Calculated properties

huanzalaite (WMgO4) | HSE | volume per atom: 11 Å³/atom; vs experimental value: volume 11.00 Å³/atom (diffraction)